NiAs-type niobium monosulfide by GGA-PBE → volume 16 Å³/atom [experimental value: volume 15.42 Å³/atom (diffraction)]